Computed values

GGA-PBE predicts that AlSiGeTaO₈ [#119] ((001) biaxial strain, ε = +0.5%) has a computed minimum direct band gap of 3.863 eV.
GGA-PBE predicts that rutile TaO₂ [#136] has a volume of 12 A^3/atom. In experiments on TaO2 (I41/a), the volume is 11.31 Å³/atom (diffraction).
HSE gives ScB2N3 [P3m1] (on the lattice of AlB2N3) a computed bandgap energy of 2.6 eV.
PET-OMat-S+D3(BJ) (machine-learned potential) gives β-Ge₃N₄ (+2.4% strain along [0001], no Poisson relaxation) a strain energy of 8.594 meV/atom and a tension-positive uniaxial stress of 8.923 GPa.
GGA-PBE predicts that Li2NiW2O8 [P-1] (-1.5% biaxial strain in the (010) plane) has a magnetization M of 0.2 μ_B/atom.
r2SCAN+rVV10 predicts that PbGeSe3 [P3m1] (remark: doubtful: it relaxed to a cell whose proportions differ from the given one's by over 8%) has a computed bandgap energy of 0.0 eV.
GGA-PBEsol gives MoP₂ [#12] (under uniaxial strain of -2% in the [010] direction) an a-axis length of 8.459 Å, a unit-cell edge length b of 3.064 Å, a c of 7.483 Å, a theoretical density of 6.190 g/cm³, an average nearest-neighbor distance of 2.374 Å and a minimum first-shell distance around P of 2.194 Å. As measured, MoP2 (C2/m) has c = 7.472 Å (X-ray diffraction, on the paper's own axes).
GW (G0W0@PBE) gives Sr₂HfSnO₆ [#225] a computed bandgap energy of 5.7 eV.
MACE-MPA-0 (machine-learned potential) gives KLaNb2O6 [P4/mmm] (-0.5% biaxial strain in the (100) plane) a volume of 13 A^3/atom.
GGA-PBE gives Co₃Al [#164] (-3% strain along [11-20], no Poisson relaxation) a N(E) within ~0.4 eV of E_F of 0.980 states/eV per atom, a max. atomic spin moment m_s of 1.702 μ_B, a strain energy of 10.25 meV/atom and a tension-positive uniaxial stress of -10.07 GPa.
GW (G0W0@PBE) gives 3C-AlN (+1.6% (001) biaxial strain, out-of-plane dimension fixed) a computed bandgap energy of 4.5 eV. When unstrained AlN (zinc blende, F-43m) is measured, the band gap is 5.34 eV (indirect).
GGA-PBEsol gives a 2D sheet of CrPSe₄ (ε_biax = +6% in plane) an ionization energy of 5.5 eV.